DFT results

[GW (G0W0@PBEsol)] 3C-AlN: calculated energy band gap = 4.76 eV; vs measured: band gap = 5.34 eV (zincblende)
[DFT-PBEsol] ScInSi2O7 in C2/m, no. 12: energy relative to the C2 ordering = -1.639 meV atom⁻¹
[DFT-PBE] BaPbHf2O6 in P4/mmm: formation energy from the elements = -3.02 eV/atom
[DFT-PBE] H4CoO2BrCl in Cm, no. 8, spins alternating (110) planes: ρ_calc = 2.758 g/cm^3, mean nearest-neighbour distance = 1.395 Å
[DFT-PBEsol] alpha-GeTe, at 3 GPa: V/N = 24.6 Å^3/atom; vs measured: GeTe (Fm-3m) at ambient pressure: volume = 26.81 Å³/atom (diffraction)
[HSE06@PBE] HfZrO4 in P2_1, no. 4: calculated energy band gap = 5.64 eV
[PBE+U] KMn2O3 in R-3m, no. 166: V/N = 17.3 Å^3/atom
[PBE+D3(BJ)] NbS2Cl2 in C2/m, -2.4% uniaxial strain along [001]: E_strained − E_unstrained = 1.167 meV atom⁻¹, σ (uniaxial, tension positive) = -0.609 GPa
[PBE0] α-V2O5: calculated direct band gap = 4.333 eV; vs measured: smallest direct gap = 2.3 eV (powder, diffuse reflectance)
[DFT-PBE] HfSiC2 in P3m1, no. 156, -1% biaxial strain in the (11-20) plane: me* = 0.55 mₑ
[DFT-PBEsol] NiCuAl2 in P4/mmm, no. 123, +1.2% biaxial strain in the (001) plane: softest optical mode frequency at q = 0 (negative if unstable) = 151.6 1/cm
[MACE-MPA-0 (machine-learned potential)] AgCuTa2O6 in R32, no. 155: C44 = 74.67 GPa, Poisson's ratio (Voigt–Reuss–Hill average) = 0.323, polycrystalline longitudinal elastic wave velocity vl = 5.690 km/s, polycrystalline shear wave velocity = 2.908 km/s, elastic-constant Debye temperature TD = 424.6 K
[PET-OMat-S (machine-learned potential)] AgCuSnBi in P3m1, no. 156: polycrystalline shear modulus in the Voigt-Reuss-Hill approximation = 13.97 GPa, Young's modulus (Voigt–Reuss–Hill average) = 38.62 GPa, C11 = 75.87 GPa, C12 = 50.28 GPa, C13 = 42.19 GPa, C33 = 71.78 GPa
[PET-OMat-S (machine-learned potential)] Fe2Co4CdSi in R-3m, no. 166 (remark: without LO-TO splitting): highest optical phonon frequency at Γ = 373 1/cm
[PBE+D3] BiSbTe3, freestanding sheet: softest optical mode frequency at q = 0 (negative if unstable) = 43.90 1/cm
[DFT-PBE] NaLiS2 in P3m1, +0.5% biaxial strain in the (0001) plane: directional harmonic mean hole mass ⟨1/mh*⟩⁻¹ = 1.438 mₑ, E_strained − E_unstrained = 0.234 meV atom⁻¹, avg. in-plane stress (+ = tension) = 0.380 GPa